{"formula": "BeCu2HfTe4", "sg": "P-42m, no. 111", "xc": "HSE06 hybrid DFT", "volume [Å^3/atom]": 27}
{"formula": "AlVMoO7", "sg": "P-1", "xc": "r2SCAN meta-GGA", "crystallographic density Dx [g/cm^3]": 3.57, "energy above the lowest-energy combination of other phases [meV atom⁻¹]": -2, "cohesive energy [eV/atom]": 5.92}
{"formula": "Ag3In2Mn (10-2)", "sg": "Pm, no. 6", "xc": "r2SCAN meta-GGA", "E_surf [J/m2]": 0.8}
{"formula": "Al3SbTe3", "sg": "Pna2_1, no. 33", "xc": "the study of doping limits (r2SCAN+rVV10, against HSE06's band edges)", "VBM-referenced Fermi energy at the hole-doping limit [eV]": 0.29, "n-type Fermi-level limit below EC [eV]": 0.51, "minimum of the electron and hole doping limits [eV]": 0.29}
{"formula": "AlPtY", "sg": "Pnma, no. 62", "xc": "r2SCAN meta-GGA", "formation enthalpy [eV/atom]": -1.2}
{"formula": "tetragonal Mo2N (101)", "xc": "r2SCAN meta-GGA", "E_surf [J/m2]": 2.3}
{"formula": "NaTaSeS", "sg": "P63mc", "xc": "r2SCAN+rVV10", "volume [Å^3/atom]": 19}
{"formula": "AgCrP2S6", "sg": "P2/c, no. 13", "xc": "r2SCAN+rVV10", "shear modulus [GPa]": 16, "tensile modulus [GPa]": 42}
{"formula": "LaCoO3", "sg": "R-3c", "xc": "HSE06 hybrid DFT", "computed minimum direct band gap [eV]": 2.70, "experiment": "band gap = 0.8 eV (perovskite, approximate value)"}
{"formula": "AlLi2Pd (001)", "sg": "P4_2/mmc, no. 131", "xc": "r2SCAN meta-GGA", "E_surf [J/m2]": 1.1}
{"formula": "Li4Ta7PoO22", "sg": "R-3", "xc": "r2SCAN meta-GGA", "volume [Å^3/atom]": 12}
{"formula": "Cu2Te3", "sg": "C2/m, no. 12", "xc": "RPBE", "remark": "on (001)", "RPBE electric double-layer capacitance [μF/cm²]": 13.6, "RPBE potential of zero charge U_PZC [V]": -0.04}
{"formula": "Ba2MnO3", "sg": "Pnma, no. 62", "xc": "r2SCAN+U", "highest magnetic moment on any atom [Bohr magnetons]": 3.84, "Js [T]": 0.00, "energy by which FM order is favored over the best competing order [meV per magnetic atom]": -35}
{"formula": "LaO7Sr2V2 (001)", "sg": "P2_1/m, no. 11", "xc": "r2SCAN meta-GGA", "Ead of H using r²SCAN [eV]": 0.18}
{"formula": "GeS2", "sg": "P21/m", "xc": "r2SCAN+rVV10", "volume [Å^3/atom]": 22, "experiment": "GeS2 (I-42d): volume = 22.88 Å³/atom (diffraction)"}
{"formula": "Li2ZnGaAlS5", "sg": "C2", "xc": "r2SCAN+rVV10", "bulk modulus B0 [GPa]": 56}